Ge₂Nb₃ (P4/mbm); DFT-LDA; theoretical band gap: 0.00 eV
AgO₂Sc (C2/m); r²SCAN; theoretical band gap: 2.52 eV [measured: AgO2Sc (R-3m): optical gap 3.8 eV (powder, diffuse reflectance)]